Crystal	Symmetry	Functional	Remark	Result	measured
Sc₃Ga₃Al₂O₁₂	Ia3̄d, cubic	r2SCAN	-	electronic permittivity 3.98; lowest optical vibration at Γ 99 cm⁻¹; highest vibration at Γ, with the longitudinal shift 824 cm⁻¹; mean frequency of the polar vibrations 172 cm⁻¹	-
Ti₂MoGa	Cmcm, orthorhombic	r2SCAN	-	density 6.96 g/cm³; energy above competing phases -44 meV/atom; cohesive energy 4.89 eV/atom; states at Fermi level 0.88 per eV per atom	-
NaAgTe₆	P4/mmm, tetragonal	r²SCAN+rVV10	-	volume 29.1 Å³ per atom	-
ScTi2AlC	P4/mmm	r²SCAN+rVV10	-	density 3.85 g/cm³; energy above competing phases 39 meV/atom; cohesive energy 5.74 eV/atom; states at Fermi level 0.54 per eV per atom	-
CaSeO₃	P2₁/m, monoclinic	r²SCAN+rVV10	-	computed band gap 3.84 eV	-
Bi(BF4)F2	Cm	r²SCAN+rVV10	without LO-TO splitting	highest zone-center phonon frequency 1154 cm⁻¹	-
BaNi₂P₂	I4/mmm, tetragonal	r2SCAN	-	resistivity at 300 K 33.3 μΩ cm	-
NbPt₂Sn₂	P3m1, trigonal	r2SCAN	-	density 11.58 g/cm³; cohesive energy 5.27 eV/atom; states at Fermi level 0.48 per eV per atom	-
CsNbO₂F₂	P31m, trigonal	r2SCAN	-	computed band gap 3.70 eV	-
Ag₄ZnTeO₆	P3₁12, trigonal	HSE06	-	computed least direct gap 1.17 eV; density 6.98 g/cm³; energy above competing phases 14 meV/atom	-
ε-FeO(OH)	-	r²SCAN+U	-	volume 8.3 Å³ per atom	volume 8.19 Å³/atom (diffraction)
RbIr4Si3	P4/mmm	phonons alone in PBEsol, at 300 K	-	mean free path of electrons at 300 K 17.9 nm	-
Co₂Ni₂Be₃Ge	R3̄m, rhombohedral	r2SCAN	-	net magnetic moment 0.00 μB per atom	-
ScSI	Pmmn, orthorhombic	a fit to the RPA's screening (on r²SCAN's bands)	-	inverse range of the screening 1.21 Å⁻¹	-
CaPbBr₄	P2₁/c, monoclinic	rev-vdW-DF2	-	volume 34.4 Å³ per atom	-
Pt₄Be₃	I4₁/amd, tetragonal	r2SCAN	-	computed band gap 0.00 eV	-